Q: What does LAK give for 1T-CrTe2 (P-3m1)?
A: The Cr spin moment is 3.18 Bohr magnetons.

Q: What does r2SCAN+D4 give for K3Cr2P3S12 (P2_1/c)?
A: The Cr spin moment is 2.72 Bohr magnetons.

Q: What does HSE06+D3 give for CrS (chromium(II) sulfide) (C2/c) (remark: D3 may have made this false)?
A: The Cr spin moment is 3.34 Bohr magnetons.
In experiments on CrS (C2/c), the ordered moment is 3.4 μB (for Cr, 77 K).

Task: estimate the PBE+U result for Sc3CrO6 (R-3).
Answer: Cr spin moment 2.48 Bohr magnetons

Task: estimate the revPBE result for CrF2 (P21/c).
Answer: Cr spin moment 3.02 Bohr magnetons
Experiment gives it an ordered moment of 3.96 μB (for Cr, 4.2 K).

Task: estimate the r2SCAN+U+rVV10 result for CrBr3 (chromium tribromide) (R-3).
Answer: Cr spin moment 2.91 Bohr magnetons
Measurements on it find an ordered moment of 2.83 μB (rhombohedral BiI3 type, for Cr, polarized neutron diffraction).

Task: estimate the r2SCAN+rVV10 result for CaTi2O4-type magnesium chromite.
Answer: Cr spin moment 2.33 Bohr magnetons
In experiments on MgCr2O4 (phase not stated), the ordered moment is 2.63 μB (for Cr, 4.2 K).

Task: estimate the MS2 result for Cr (Im-3m).
Answer: Cr spin moment 1.81 Bohr magnetons
Measurements on Cr (Im-3m) find an ordered moment of 0.4 μB (for Cr, neutron diffraction).

Q: What does BEEF-vdW give for Cr2N (dichromium nitride) (P-31m)?
A: The Cr spin moment is 1.35 Bohr magnetons.

Q: What does r2SCAN+D4 give for Cr5Ge3 (I4/mcm)?
A: The Cr spin moment is 3.09 Bohr magnetons.

Q: What does r2SCAN-L give for ZnCr2Se4 (Fd-3m)?
A: The Cr spin moment is 2.80 Bohr magnetons.
Measurements on ZnCr2Se4 (Fd-3m) find an ordered moment of 3 μB (for Cr, 4.2 K).

Q: What does r2SCANh give for delafossite cuprous chromite?
A: The Cr spin moment is 2.44 Bohr magnetons.
When CuCrO2 (R-3m) is measured, the ordered moment is 2.8 μB (single crystal, for Cr, 5 K, neutron diffraction).

Task: estimate the LAK result for spinel mercury chromium sulfide.
Answer: Cr spin moment 2.84 Bohr magnetons
Experiment gives HgCr2S4 (Fd-3m) an ordered moment of 2.71 μB (for Cr, 4.2 K).

Task: estimate the RPBE result for TlCr5Se8 (C2/m).
Answer: Cr spin moment 2.83 Bohr magnetons

Task: estimate the PBE+D3 result for A15 Cr3Ga (Pm-3n).
Answer: Cr spin moment 0.00 Bohr magnetons

Task: estimate the B3LYP result for marcasite chromium diantimonide.
Answer: Cr spin moment 3.37 Bohr magnetons
Experimentally, it has an ordered moment of 1.9 μB (orthorhombic marcasite, for Cr, neutron diffraction).

Q: What does r2SCAN+D3 give for zircon-type yttrium chromate(V) (remark: D3 may have made this false)?
A: The Cr spin moment is 0.80 Bohr magnetons.

Q: What does vdW-DF3-opt2 give for A15 trichromium silicide?
A: The Cr spin moment is 0.00 Bohr magnetons.

Q: What does HSEsol give for spinel cadmium chromite?
A: The Cr spin moment is 2.46 Bohr magnetons.

Q: What does RPBE give for spinel cadmium chromium selenide (Fd-3m)?
A: The Cr spin moment is 2.93 Bohr magnetons.

Task: estimate the BEEF-vdW result for Cr2SiO4 (chromium(II) orthosilicate) (Fddd).
Answer: Cr spin moment 2.86 Bohr magnetons

Task: estimate the SCAN result for Cr2GaC (chromium gallium carbide) (P6_3/mmc).
Answer: Cr spin moment 1.81 Bohr magnetons

Task: estimate the r2SCAN+D4 result for Cr2(SO4)3 (chromium(III) sulfate) (R-3).
Answer: Cr spin moment 2.41 Bohr magnetons